First-principles data

Formula & Symmetry & Case & Functional & Remark & Result & lab value \\
\hline
CrRh$_{3}$ & I4/mmm & (100) surface plane, 5.6 Å film & DFT-PBEsol & - & net spin moment 0.50 μB/atom & - \\
Mo$_{3}$Si$_{4}$C$_{7}$ & R3m & substitutional Sb impurity at the Si site ($\mathrm{Sb_{Si}}$) (site 2 of 4), 8.33% Sb & DFT-PBEsol & - & D(E) averaged from about 0.4 eV below to about 0.4 eV above E$_{F}$ 0.360 states/eV per atom & - \\
Zn$_{2}$SeTe & I$\bar{4}$2d & (110) surface plane, 10.4 Å film & N12-SX & doubtful: it includes the strain energy of another functional's geometry & surface energy σ 0.29 J/m^2 & - \\
Rh2O3(II)-type Al$_{2}$O$_{3}$ & - & substitutional vanadium impurity at the Al site, 1 in 16 & r²SCAN+D3(BJ) & - & net μ$_{spin}$ per cell 2 μ_B; max. atomic spin moment m$_{s}$ 1.599 μ_B & - \\
Ti$_{4}$SiC$_{2}$S & P$\bar{6}$m2 & substitutional P impurity at the C site ($\mathrm{P_{C}}$), 1 in 8 & OFR2 & - & D(E) averaged from about 0.4 eV below to about 0.4 eV above E$_{F}$ 0.412 states/eV per atom & - \\
Cd$_{4}$ZnSSe$_{4}$ & R3m & - & DFT (LDA) & - & effective mass of electrons 0.04 m_e & - \\
HfZr$_{5}$FeNi & Fmm2 & - & DFT-r2SCAN & doubtful: it includes the strain energy of another functional's geometry & ΔE$_{mix}$ vs. I4/mmm Hf$_{6}$FeNi and I4/mmm Zr$_{6}$FeNi 7.58 meV atom⁻¹ & - \\
AuAlS$_{2}$ & P4$_{2}$/m & - & DFT-r2SCAN & - & theoretical band gap 3.53 eV & - \\
InN & P4$_{2}$/mnm & - & DFT-r2SCAN & - & bulk modulus B$_{0}$ 130 GPa & InN (P63mc): bulk modulus = 125.5 GPa (powder, x-ray diffraction in a diamond-anvil cell) \\
Zr$_{2}$S$_{3}$Se & - & ultrathin sheet & DFT-PBEsol & - & CBM depth below vacuum 5.35 eV & - \\
LuPb2 & I4/mmm & (100) surface, 5.8 Å film & vdW-DF2 & - & electron work function 3.04 eV & - \\
Si$_{4}$C$_{3}$Ge & Pmn2$_{1}$ & neutral Si vacancy ($\mathrm{V_{Si}}$) (next to 3 C and 1 Ge), 32-atom cell, from the pure elements & PET-OMat-S (machine-learned potential) & - & formation energy 0.79 eV & - \\